DFT results

According to HSE06, a neutral Au-on-K antisite in AuKRbSb [P2_1/m] (32-atom host supercell) has a calculated largest E_g near the Fermi energy of 1.480 eV and a calculated energy of the lowest unoccupied state relative to the highest occupied state of 1.480 eV.

According to PBEsol+SOC, Ni2Co(0001) surface [P-3m1] (6.0 Å thick film) has a surface energy γ of 2.17 J m-2.

At the PBEsol+DMFT level, a substitutional Zn impurity at the Si site in Al2Fe3Si [P-3m1] (substituted fraction x = 1/9) shows a maximum dynamically screened moment of a d shell in the paramagnetic state of 0.825 Bohr magnetons and a maximum instantaneous local moment of a d shell of 1.835 Bohr magnetons.

When GaTe0.5Se0.5 (alloy, monoclinic, C2/m) is measured, the band gap is 1.8 eV (nanostructure, photoluminescence). According to r2SCANh, a neutral missing Te atom (site 2 of 2) in Ga2TeSe [P-1] (32-atom host supercell) has a calculated largest E_g near the Fermi energy of 0.622 eV and a calculated energy of the lowest unoccupied state relative to the highest occupied state of 0.622 eV.

According to SevenNet-0 (machine-learned potential), a neutral missing Ni atom in Sn3Ni2 [P6_3/mmc] (30-atom host supercell, Sn-rich regime) has a formation energy E_f of 0.11 eV.

At the PBEsol level, a substitutional vanadium impurity at the Nb site in AlCo4Nb [F-43m] (substituted fraction x = 1/4) (remark: doubtful) shows a spin polarisation of the electronic states near the Fermi level of -19.74 % and a total magnetic moment per cell of 5.843 Bohr magnetons.

At the r2SCAN level, Sn3Rh2RuMg3(10-10) surface [P-62m] (13.0 Å thick film) shows a mean nearest-neighbor separation of 2.690 Å, a slab thickness d between the centres of the outermost atoms of 11.52 Å and a minimum interatomic distance of 2.610 Å.

At the LDA level, BaIn2Po4 [I422] shows a formation energy per atom of -0.58 eV/atom.